Formula; Space group; Case; Method; Remark; Result; experimental value
Fe6Ru; C2/m, #12; -1.5% uniaxial strain along [010]; DFT (PBEsol); -; "lattice constant a 16.39 Å; b-axis lattice constant 3.936 Å; cell length c 2.482 Å; calculated density 9.105 g/cm^3; average distance from each atom to its closest neighbor 2.422 Å; minimum first-shell coordination distance d_min of Ru 2.482 Å"; -
tetragonal perovskite lead titanium oxide; -; -; PET-MAD-S 1.6 (machine-learned potential); doubtful: it relaxed to a cell whose proportions differ from the given one's by over 8%; volume 13.0 Å3/atom; volume 12.66 Å³/atom (90 K, diffraction)
Cl2Co2S5Sr3; I4/mmm, #139; -; revTPSS; doubtful; density of states within about 0.4 eV of the Fermi energy 0.528 states/eV per atom; -
Ag2Ba2PSb; P-6m2, #187; on the lattice of Ba2Ag2PAs; DFT (PBEsol); -; second-order elastic constant C44 35.93 GPa; -
ordered WS0.75Se1.25; P3m1, #156; -1% biaxial strain in the (0001) plane; PBE+D3(BJ); -; calculated band gap 0.73 eV; -
Mo3NbS4Se4; P3m1, #156; -; DFT (r2SCAN); doubtful: it includes the strain energy of another functional's geometry; E_form -0.90 eV per atom; -
ordered NiGe0.25Si0.75; Pm, #6; -; DFT (PBEsol); -; E_form -0.53 eV per atom; -
GeMgSb2; R-3m, #166; -; DFT (r2SCAN); -; "density of states within about 0.2 eV of the Fermi energy 0.538 states/eV per atom; average electron speed at the Fermi level 7.565 10⁵ m/s"; -
Ba2HgO4Zn; P2, #3; +4.5% biaxial strain in the (100) plane, other dimensions held; DFT (PBE); -; "average distance from each atom to its closest neighbor 2.186 Å; minimum first-shell coordination distance d_min of Ba 2.611 Å; first-shell Ba bond distance (max.) 2.865 Å"; -
O6RuSr2Ti; I4/m, #87; -; DFT (PBEsol); doubtful: it includes the strain energy of another functional's geometry; E_form -2.61 eV per atom; -
WC-type hafnium mononitride; -; at 5 GPa; DFT (PBE); doubtful: it includes the strain energy of another functional's geometry; enthalpy with the P63/mmc phase taken as zero 370.7 meV atom⁻¹; -
Ge; P63/mmc; -; rev-vdW-DF2; -; density of states within about 0.2 eV of the Fermi energy 0.452 states/eV per atom; -
ordered PdTe0.5Se1.5; P21, #4; -; MACE-MPA-0 (machine-learned potential); -; volume 21.6 Å3/atom; -
AgAu2N; P4/mmm, #123; -0.5% biaxial strain in the (001) plane; DFT (PBE); -; average in-plane stress (tensile positive) -1.235 GPa; -
Al2O6SrTi; P4/mmm, #123; on the lattice of BaAl2TiO6; AM05; -; calculated smallest direct gap 0.815 eV; -
BiS4Ta; Cmmm, #65; -; DFT (PBE); -; volume 25.0 Å3/atom; -
ORb; Fm-3m, #225; -; DFT (r2SCAN); -; "density of states within about 0.2 eV of the Fermi energy 3.717 states/eV per atom; average electron speed at the Fermi level 1.258 10⁵ m/s; relative energy E_rel (reference: P-62m structure) 691.2 meV atom⁻¹"; -
CdO3Sn2; P21/m, #11; -; DFT (PBEsol); -; "calculated density 6.302 g/cm^3; average distance from each atom to its closest neighbor 2.132 Å; lattice constant a 6.246 Å; b-axis lattice constant 4.101 Å; cell length c 8.258 Å; lattice angle β of the conventional cell 97.66 deg"; -
Si2GeSn; P3m1; +3% uniaxial strain along [11-20], other dimensions held; DFT (PBE); -; density of states within about 0.2 eV of the Fermi energy 0.050 states/eV per atom; -
HfZrSn2O8; Cmm2; -; MACE-MPA-0+D3(BJ) (machine-learned potential); -; lowest ω_opt(Γ) (< 0 if imaginary) 99.31 1/cm; -
B4Ta2TiV; P2/m, #10; -; PET-OMat-S (machine-learned potential); without LO-TO splitting; highest phonon wavenumber at q = 0 (without LO–TO splitting) 660 1/cm; -
CaMn4O8; R-3m, #166; -0.5% biaxial strain in the (0001) plane; DFT (PBEsol); -; volume 11.6 Å3/atom; -
GaO3Sc; P63/mmc, #194; -; LAK; -; harmonic mean of the directional hole effective masses 1.116 mₑ; -
ordered HgSe0.2Te0.8; Cm, #8; +0.5% biaxial strain in the (001) plane; RPBE; -; volume 37.1 Å3/atom; -